monoclinic Ag₂Ga₂SSe₃ [C2], (001)-plane biaxial strain: -0.8% / r2SCAN (remark: without LO-TO splitting) / highest Γ-point phonon frequency 342 cm^-1
orthorhombic Ta₂CN [Amm2] / r2SCAN / electron-phonon coupling constant λ 0.571 / electronic MFP λe (T = 300 K) 4.831 nm
rhombohedral GaAlN₂ [R3̄m], +0.8% strain applied along the [112̄0] axis / r2SCAN (remark: without LO-TO splitting) / highest Γ-point phonon frequency 712 cm^-1
Ti2NiAl3 [P3m1] / r2SCAN / mean atomic volume 15.3 Å3/atom
orthorhombic Rb₂Na₂MgZn₃As₄ [Fmm2] / PBEsol / polycrystalline transverse sound velocity 1.900 km/s / elastic Debye temperature θD 216.2 K
Ti4CN3 [Pmmm] / PBEsol / mean density of states in a window of roughly ±0.2 eV centred on EF 0.385 states/eV per atom / arithmetic mean of the Voigt and Reuss shear moduli 207.3 GPa / VRH Young's modulus 502.9 GPa / Poisson's ratio (Voigt–Reuss–Hill average) 0.213 / vL (polycrystal) 10.26 km/s / polycrystalline transverse sound velocity 6.199 km/s
monoclinic Mg₂Zn₂SeTe₃ [Cm] / HSE06 / computed VBM–CBM gap 2.22 eV
rhombohedral LaNi₂Sn [R3̄m] / MS-PBEl / mean density of states in a window of roughly ±0.2 eV centred on EF 0.795 states/eV per atom / mean magnitude of the group velocity on the Fermi surface 3.858 10⁵ m/s
tetragonal Mg₂ScPd₃ [P4/mmm] / HSE06 / min. optical phonon freq. at Γ (imag. as negative) 87.91 cm^-1
tetragonal Mn₄Co₃Ni [P4/mmm] / MACE-MPA-0 (machine-learned potential) / ΔHf -0.06 eV/atom
InCuS2 [P3m1] / HSE06 / computed VBM–CBM gap 1.49 eV [observed: InCuS2 (I-42d): band gap 1.5 eV (optical absorption and thermoreflectance)]
tetragonal Hg₄S₂SeTe [I4̄] / Stillinger-Weber (force field) (remark: without LO-TO splitting) / highest Γ-point phonon frequency 338 cm^-1
tetragonal Al₃BN₂P₂ [P4̄m2] / PET-OMAD-S (machine-learned potential) / ΔHf -0.79 eV/atom
cubic Zr₂MoAu [Fm3̄m], (001)-plane biaxial strain: +1% / EAM (force field) (remark: without LO-TO splitting) / highest Γ-point phonon frequency 185 cm^-1
monoclinic Ca₂Cu₄Te₃Se [Cm] / HSE06 / computed VBM–CBM gap 1.61 eV
TaVN [P-3m1] / PBEsol+DMFT / largest long-lived d-shell local moment in the paramagnetic state 0.143 Bohr magnetons / max. d-shell μ_inst 1.796 Bohr magnetons / QP mass enhancement 1.162
tetragonal Rb₂GaAlO₄ [I4̄] / r2SCAN / electron effective mass m* 0.39 mₑ
tetragonal TiCuAl₅ [P4/mmm] / r2SCAN / ΔHf -0.25 eV/atom
tetragonal AgCd₂InSe₄ [I4̄2m] / PET-OMAD-S (machine-learned potential) (remark: without LO-TO splitting) / highest Γ-point phonon frequency 201 cm^-1
trigonal CaWF₆ [P312] / SCAN+rVV10 / mean atomic volume 14.6 Å3/atom
orthorhombic HfNb₃Sn₂ [Amm2] / MACE-MPA-0 (machine-learned potential) / compression modulus 147 GPa
orthorhombic Y₄CS₂ [Cmmm] / PBEsol (remark: without LO-TO splitting) / highest Γ-point phonon frequency 421 cm^-1
monoclinic CdSbO₂F [P2₁/m], (100)-plane biaxial strain: -0.5% / LDA / strain energy Es 0.344 meV per atom / average in-plane stress (tensile positive) -0.765 GPa
cubic In₄Ni₄Bi₃Sb [P4̄3m] / PET-OMat-S (machine-learned potential) / mean atomic volume 21.9 Å3/atom
tetragonal Nb₂MoCo [P4/mmm], ε = +3.6% along [001], all other strain components zero / PBEsol / net spin moment 0.27 μB per atom
monoclinic BaSrMo₂O₈ [Pm], (100)-plane biaxial strain: -1.6% / PET-OMAD-S (machine-learned potential) / strain energy Es 1.008 meV per atom / average in-plane stress (tensile positive) -0.567 GPa
trigonal K₃LuNb₂O₈ [P3̄m1] / r2SCAN / mean high-frequency relative permittivity 3.113 / orientationally averaged refractive index in the long-wavelength limit 1.764 / double refraction (ne − no) 0.031
orthorhombic Nb₂B₃ [Imm2] / HSE06 / mean atomic volume 10.6 Å3/atom
orthorhombic SnTe [Cmc2₁] / HSE06 / computed smallest direct gap 1.081 eV [observed: SnTe (NaCl type, Fm-3m): band gap 0.18 eV (300 K)]
cubic HgTe [F4̄3m], (110)-plane biaxial strain: +1.5% / PBEsol / strain energy Es 3.106 meV per atom / average in-plane stress (tensile positive) 0.984 GPa
trigonal Cs₂AgRhCl₆ [P3̄m1] / PET-OMAD-S (machine-learned potential) / single-crystal elastic constant C44 1.17 GPa / Poisson's ratio (Voigt–Reuss–Hill average) 0.302 / vL (polycrystal) 1.893 km/s / polycrystalline transverse sound velocity 1.007 km/s / elastic Debye temperature θD 109.8 K
tetragonal HfRu₄Zn₂Ge [P4/mmm] / PBEsol / ΔHf -0.28 eV/atom